Calculations on γ'-Bi2MoO6 with DFT (PBE) yield an atomic volume of 15.8 Å³ per atom. As measured, Bi2MoO6 (Pca21) has a volume of 13.59 Å³/atom (diffraction).

With rVV10, we obtain for ErVO4 [I41/amd] a G (polycrystalline average) of 52.5 GPa, a tensile modulus (isotropic) of 140 GPa, an isotropic transverse contraction ratio of 0.334, an elastic stiffness coefficient c11 of 259 GPa, an elastic stiffness coefficient c12 of 52.5 GPa and an elastic stiffness coefficient c13 of 87.6 GPa. In experiments on it, the C11 is 256.6 GPa (Brillouin scattering), the C12 is 53 GPa (Brillouin scattering) and the C13 is 79 GPa (Brillouin scattering).

With HSE06+D3, we obtain for zinc-blende boron phosphide [#216] a highest zone-center phonon frequency with LO-TO splitting of 871 1/cm and a long-wavelength LO phonon frequency ω_LO of 871 1/cm. As measured, it has a zone-centre LO phonon of 828.9 cm⁻¹ (zincblende, 298 K, Raman scattering).

Calculations on CeRu4Sb12 [#204] with PBE+D3 yield an atomic volume of 23.4 Å³ per atom.

With r2SCAN meta-GGA, we obtain for Ru3Sn7 [#229] a lattice parameter a of 9.397 Å. Measurements on it find a = 9.351 Å (Ir3Sn7 type (D8f)).

Calculations on orthorhombic calcium zirconate [#62] with r2SCAN+D3 yield a bulk modulus B of 167 GPa. When it is measured, the bulk modulus is 154 GPa (high-pressure diffraction).

With r2SCANh, we obtain for Ca12Al14O33 (C12A7) [#82] a lattice parameter a of 11.979 Å and a unit-cell parameter c of 11.882 Å.

With RPBE, we obtain for Gd4GaSbS9 [#41] an atomic volume of 23.8 Å³ per atom. In the lab, it shows a volume of 22.16 Å³/atom (293 K, diffraction).

Calculations on ilmenite (iron(II) titanate) with RPBE yield a theoretical band-gap energy of 0.00 eV.

Calculations on InF3 (indium fluoride) [#167] with vdW-DF-cx yield a theoretical band-gap energy of 4.22 eV. Measurements on InF3 (R-3c) find a band gap of 8.2 eV.

With r2SCAN+D4, we obtain for 211 MAX phase Nb2AlC an atomic volume of 14.5 Å³ per atom.

Calculations on HfAu2 [#139] with RPBE yield a ΔE_f of -0.54 eV atom⁻¹.

With r2SCAN+D3, under hydrostatic pressure, we obtain for siderite (iron carbonate) (remark: D3 may have made this false) a bulk modulus B of 124 GPa. When FeCO3 (R-3c) is measured, the bulk modulus is 123.7 GPa (siderite, adiabatic).

Calculations on AlB2-type chromium diboride with BEEF-vdW yield an elastic stiffness coefficient c33 of 412 GPa, an elastic stiffness coefficient c44 of 156 GPa and an elastic stiffness coefficient c66 of 237 GPa. Experiment gives CrB2 (P6/mmm) a C33 of 343.3 GPa (single crystal, 300 K, rectangular parallelepiped resonance), a C44 of 143.1 GPa (single crystal, 300 K, rectangular parallelepiped resonance) and a C66 of 233.2 GPa (single crystal, 300 K, rectangular parallelepiped resonance).

Calculations on hcp Sc [P63/mmc] with r2SCAN+rVV10 yield a longitudinal wave velocity v_l of 5.99 km s⁻¹, a shear-wave speed of 3.54 km s⁻¹ and a Debye temperature of 399 K. In experiments on it, the longitudinal speed of sound is 5.57 km/s (polycrystal, transducer transit time), the transverse speed of sound is 3.07 km/s and the Debye temperature is 360 K (hcp).

Calculations on Na2In2SiS6 [Cc] (on the r2SCAN structure) with r2SCAN0 yield a theoretical band-gap energy of 4.43 eV. In experiments on Na2In2SiS6 (Cc), the band gap is 3.27 eV (monoclinic).